Simulation summary

Crystal; Symmetry; Case; Method; Remark; Result; measured
zinc blende GaAs (110) surface; -; 6.0 Å thick layer; PW91; doubtful: it includes the strain energy of another functional's geometry; specific surface energy 0.63 J m-2; surface energy = 0.86 J/m² (zinc-blende, (110) face)
Ta2WCN2 (010) surface; Amm2, #38; 18.4 Å thick layer; PBEsol; -; work function φ 4.50 eV; -
Ag2CuSn; Pmm2; Au substituting for Ag (site 1 of 3), 25% Au; PW91; -; N(E) within ~0.4 eV of E_F 0.278 states/eV per atom; -
2H-SiC; -; -; r²SCAN; doubtful: it includes the strain energy of another functional's geometry; formation energy -0.35 eV per atom; SiC (F-43m): formation enthalpy = -73.1 kJ/mol, or -0.379 eV per atom (give or take 0.033, at 298 K)
CaLa5 (010) surface; C2/m, #12; 7.5 Å thick layer; PBE; -; N(E) within ~0.2 eV of E_F 1.871 states/eV per atom; -
rhombohedral Sb (0001) surface; R-3m, #166; 18.4 Å thick layer; LDA; doubtful: it includes the strain energy of another functional's geometry; specific surface energy 0.34 J m-2; -
rutile VO2 (001) surface; -; 5.6 Å thick layer; SevenNet-l3i5 (machine-learned potential); -; specific surface energy 1.07 J m-2; -
ZrWN2 (11-20) surface; P-6m2, #187; 3.6 Å thick layer; PBEsol; -; "nearest-neighbor distance averaged over all atoms 2.037 angstrom; separation of the film's two opposite outermost atomic planes 2.412 angstrom; closest atom–atom distance 2.030 angstrom"; -
Ca12N4AsP3; Pm; -; rev-vdW-DF2; doubtful: it includes the strain energy of another functional's geometry; alloy formation enthalpy from the Pnma parent compounds Ca3NAs and Ca3NP 1.637 meV/atom; -
CaGa2; P63/mmc; (10-10) surface, 7.7 Å film; LDA; -; calculated band gap E_g 0.00 eV; -
delta-GaSe; P6_3mc, #186; isolated sheet, 3-layer; HSE06@PBE; -; calculated band gap E_g 1.97 eV; GaSe (P63mc): band gap = 2.3 eV (film, 3 layers, 77 K, scanning tunnelling spectroscopy)
Ti2Sn; P6_3/mmc, #194; -; PBEsol; -; "unit-cell parameter a 4.689 angstrom; unit-cell edge length c 5.564 angstrom; density 6.724 g/cm^3; nearest-neighbor distance averaged over all atoms 2.732 angstrom; closest atom–atom distance 2.707 angstrom"; a = 4.653, c = 5.7 Å (Ni2In type)
rock salt HfC (110) surface; Fm-3m, #225; 9.7 Å thick layer; MS2; doubtful: it includes the strain energy of another functional's geometry; specific surface energy 3.96 J m-2; HfC (phase not stated): mean surface energy = 2.13 J/m² (1723 K, multiphase equilibrium)
ordered Ge1.5Si1.5N4; Pm, #6; -; PBEsol; -; calculated band gap E_g 3.23 eV; -
β-HGaO2; -; Sn(Ga) defect, 1 out of 8; SevenNet-l3i5 (machine-learned potential); -; substitutional energy 1.89 eV; -
CoNiGeSi (100) surface; P2_1, #4; 13.5 Å thick layer; revPBE; -; work function φ 4.32 eV; -